Calculated properties

## NiCu$_7$ (space group Fm$\bar{3}$m, #225)
r²SCAN results
intrinsic resistivity at 300 K: 2.8 μΩ·cm

## CaPdAl (space group Pbcm, #57)
r²SCAN results
intrinsic resistivity at 300 K: 19.0 μΩ·cm

## EuGe$_3$ (space group P6$_3$/mmc, #194)
GGA-PBEsol results
intrinsic resistivity at 300 K: 36.0 μΩ·cm

## ZrGeTe (space group P4/nmm, #129)
r²SCAN results
intrinsic resistivity at 300 K: 19.0 μΩ·cm
experiment: resistivity = 50 μΩ cm (tetragonal ZrSiS-type (PbFCl-type), single crystal, in the basal plane, 300 K, four-point ac resistivity)

## ScMnPt$_6$ (space group P4/mmm, #123)
GGA-PBEsol results
intrinsic resistivity at 300 K: 15.0 μΩ·cm

## Pd5ZnSe (space group P4/mmm)
r²SCAN results
intrinsic resistivity at 300 K: 29.0 μΩ·cm

## BiPdSe (space group P213)
PBEsol+SOC results
intrinsic resistivity at 300 K: 51.0 μΩ·cm

## NdNiC$_2$ (space group Amm2, #38)
r²SCAN results
intrinsic resistivity at 300 K: 65.0 μΩ·cm

## β-brass (CuZn)
r²SCAN results
intrinsic resistivity at 300 K: 3.9 μΩ·cm
experiment: resistivity = 6 μΩ cm (298 K)

## CaCu4P2 (space group P42/mnm)
r²SCAN results
intrinsic resistivity at 300 K: 17.0 μΩ·cm

## B2 TmCd
r²SCAN results
intrinsic resistivity at 300 K: 21.0 μΩ·cm

## Fe$_6$Ga$_2$B (space group P$\bar{6}$2m, #189)
GGA-PBEsol results
intrinsic resistivity at 300 K: 21.0 μΩ·cm

## Y2RuIrIn (space group Imm2)
r²SCAN results
intrinsic resistivity at 300 K: 43.0 μΩ·cm

## eta-Ti$_3$N$_2$
r²SCAN results
intrinsic resistivity at 300 K: 42.0 μΩ·cm

## ZrPd$_2$ (space group I4/mmm, #139)
r²SCAN results
intrinsic resistivity at 300 K: 16.0 μΩ·cm

## filled skutterudite LaPt$_4$Ge$_{12}$
r²SCAN results
intrinsic resistivity at 300 K: 96.0 μΩ·cm